La3LuCr4C2Si4 (space group Amm2) by DFT (r2SCAN) -> calculated band gap 0.00 eV
Ba2ZrTiO6 (space group P4mm), Fe_Ti, 1 in 4 by hybrid DFT (HSE06) -> calculated widest gap near the Fermi level 2.046 eV, calculated gap between filled and empty levels 2.046 eV, net spin moment of the cell 4 μB, largest spin moment on one atom 3.392 μB; vs experimental value: undoped Ba2ZrTiO6 (alloy, Pm-3m): band gap 3.3 eV (diffuse reflectance)
W3MoGeSi7 (space group Imm2), Nb substituting for W (next to 1 Ge and 9 Si), 1 in 9 by vdW-DF3-opt2 -> density of states within about 0.4 eV of the Fermi level 0.190 states/eV per atom
Au8Ge (space group I4/mmm) by HSE03 (remark: doubtful) -> density of states within about 0.2 eV of the Fermi level 0.251 states/eV per atom
HfSiC2 (space group P-4m2), neutral Li_i, 32-atom cell, from the pure elements by WC (remark: doubtful: it includes the strain energy of another functional's geometry) -> formation energy -0.08 eV
ZnSiSb2 (space group I-42d), (110) facet, 8.5 Å film by DFT (LDA) -> ionization energy 4.84 eV
beta-lutetium disilicate, Cd_Lu, 1 in 6 by DFT (PBEsol) -> substitution energy 8.37 eV
Pt2CuGa (space group I4/mmm), (100) facet, 7.9 Å film by DFT (r2SCAN) -> mean distance to the nearest neighbour 2.599 Å, distance between the film's outermost nuclei 6.226 Å, shortest distance between two atoms 2.570 Å